Simulation summary

## ordered PbTe0.5Se0.5 (P4/mmm, #123), keeping the Ba2TeSe lattice
r²SCAN results
computed band gap: 0.0 eV
lab value: unstrained PbTe0.5Se0.5 (alloy, Fm-3m): band gap = 0.3 eV (300 K, optical gap)

## Ag2ZnSiSSe3 (Cm, #8)
evGW0@r²SCAN results
computed direct band gap: 1.922 eV

## dicalcium silicate (Ca2SiO4) (P2_1/m, #11)
revTPSS results
electron effective mass: 0.50 mₑ

## La-Y-Zn-Ga compound LaY3Zn3Ga (R3m, #160), R3m-ordered, unlike-pair fraction 50%
HSE results
D(E) averaged from about 0.4 eV below to about 0.4 eV above E_F: 0.654 states/eV per atom

## rocksalt cadmium telluride (Fm-3m, #225), (111)-plane biaxial strain: -1.5%
r²SCAN results
cell length a: 6.057 Å
volumetric mass density: 7.180 g/cm^3
average nearest-neighbor distance: 3.028 Å
shortest bond length from Cd to its first coordination sphere: 3.028 Å
longest Cd–neighbour distance in the first coordination sphere: 3.028 Å
out-of-plane strain normal to (111): 1.592 %
lab value: unstrained CdTe (cubic, F-43m): density = 5.85 g/cm³

## ScAl2BP4 (Imm2)
HSE results
remark: doubtful: it includes the strain energy of another functional's geometry
heat of formation: -0.3 eV atom⁻¹

## hafnium cobalt telluride Hf6CoTe2 (P-62m, #189)
GGA-PBEsol results
bulk modulus B: 135 GPa

## Y-Ir-Zn compound YIr2Zn3 (P6/mmm, #191)
r²SCAN+rVV10 results
average volume per atom: 16 Å3/atom

## silicon (Si) (C2/m, #12)
r²SCAN results
computed band gap: 0.4 eV
lab value: Si (cubic, Fd-3m): band gap = 1.12 eV (298 K)

## Na-Ba-Hg-Bi compound NaBaHgBi (F-43m, #216), (111)-plane biaxial strain: +1.5%
r²SCAN results
remark: doubtful
hole eff. mass (directional harmonic avg.): 0.775 mₑ

## Al-W compound AlW8 (I4/mmm, #139)
r²SCAN results
volumetric mass density: 17.47 g/cm^3
average nearest-neighbor distance: 2.707 Å
cell length a: 9.502 Å
lattice parameter c: 3.154 Å
Al-site bond length averaged over the 8 nearest neighbours: 2.768 Å

## Ti2SbBi (R-3m)
r²SCAN results
heat of formation: -0.2 eV atom⁻¹

## copper vanadium selenide (Cu3VSe4) (Imm2, #44)
r²SCAN results
heat of formation: -0.4 eV atom⁻¹

## lutetium zirconium tantalum nitride Lu2ZrTaN4 (P2/m, #10)
GGA-PBEsol results
D(E) averaged from about 0.2 eV below to about 0.2 eV above E_F: 0.283 states/eV per atom

## TiCoNiZn (F-43m)
PET-OMat-S (machine-learned potential) results
remark: without LO-TO splitting
ω_max(Γ): 254 1/cm

## Pb2MgSTeSe (Cm)
GGA-PBEsol results
bulk modulus B: 49 GPa

## TiFeSi (P63/mmc)
GGA-PBEsol results
volumetric mass density: 5.872 g/cm^3
average nearest-neighbor distance: 2.433 Å
cell length a: 4.052 Å
lattice parameter c: 5.244 Å
Si-site bond length averaged over the 11 nearest neighbours: 2.577 Å
lab value: TiFeSi (ordered Fe2P-type superstructure, orthorhombic, Ima2): density = 5.57 g/cm³ (directly measured density)

## vanadium cadmium oxide V4Cd5O12 (C2/c, #15)
mBEEF results
remark: doubtful: it includes the strain energy of another functional's geometry
heat of formation: -1.9 eV atom⁻¹

## C18H12N2O2 (P-1)
rVV10 results
length of lattice vector b: 6.260 Å
lattice parameter c: 13.61 Å
volumetric mass density: 1.496 g/cm^3
average nearest-neighbor distance: 1.158 Å
lab value: a = 3.817, b = 6.516, c = 13.531 Å (single crystal, 293 K, single-crystal X-ray diffraction, on the paper's own axes)

## MoCrGaC (P-3m1)
GGA-PBEsol results
average volume per atom: 12 Å3/atom

## cubic cadmium selenide (F-43m, #216)
mBEEF results
average volume per atom: 29 Å3/atom
lab value: CdSe (P63mc): volume = 28.05 Å³/atom (diffraction)

## Ca-La-Gd-Cu compound CaLaGdCu6 (P6/mmm, #191)
PET-OMat-S (machine-learned potential) results
average volume per atom: 20 Å3/atom

## RbLiGeF6 (P312, #149)
WC results
average volume per atom: 16 Å3/atom

## SnPtS2Se2 (Pm, #6), keeping the TiPtS2Se2 lattice
evGW0@PBEsol results
computed direct band gap: 1.250 eV

## potassium barium iridium oxide K2BaIrO4 (I-4m2, #119)
MACE-MPA-0 (machine-learned potential) results
bulk modulus B: 51 GPa

## Sc-Li-Cu-Zn compound Sc4LiCu2Zn (R-3m, #166)
PET-MAD-S 1.6 (machine-learned potential) results
G_Hill: 41.24 GPa
Young's modulus E in the Hill approximation: 105.4 GPa
elastic constant C11: 138.7 GPa
elastic constant C12: 52.26 GPa
elastic constant C13: 46.40 GPa
elastic constant C33: 143.4 GPa

## CdGeTeO6 (P312, #149)
r²SCAN-L results
heat of formation: -1.4 eV atom⁻¹

## sodium chromium bromide Na3CrBr6 (P-31c, #163)
LDA results
computed band gap: 1.5 eV

## Sr2AgAuBi2 (P-4m2), -2% uniaxial strain along [100]
r²SCAN results
lattice parameter c: 7.186 Å
volumetric mass density: 8.214 g/cm^3
average nearest-neighbor distance: 3.051 Å
shortest bond length from Sr to its first coordination sphere: 3.063 Å
longest Sr–neighbour distance in the first coordination sphere: 3.117 Å
mean transverse strain ε_trans: 0.701 %

## Be3Zn3S4Te2 (P3m1, #156), +1.5% biaxial (0001) strain at constant perpendicular cell length
r²SCANh results
computed band gap: 2.4 eV

## lead (Pb) (I4/mmm, #139)
r²SCAN results
elastic constant C13: 39.77 GPa
elastic constant C33: 66.74 GPa
elastic constant C44: 11.15 GPa
ν_VRH: 0.421
lab value: Pb (Fm-3m): Poisson's ratio = 0.44 (polycrystal, 295 K)

## TaNb5N6 (Amm2)
GGA-PBEsol results
heat of formation: -1.4 eV atom⁻¹